DFT results

compound; space group; case; method; result; experiment
4H-stannic sulfide; P6_3mc; -; PBE+D3(BJ); computed band gap 1.1 eV; band gap 2.22 eV (4-layer polytype, optical absorption)
trigonal ordered Sn0.625Si0.375; P3m1; pressurized to 2 GPa; PBE; "density 5.436 g/cm³; mean distance to the nearest neighbour 2.682 Å; mean distance from the Sn site to its first shell of neighbours 3.186 Å"; -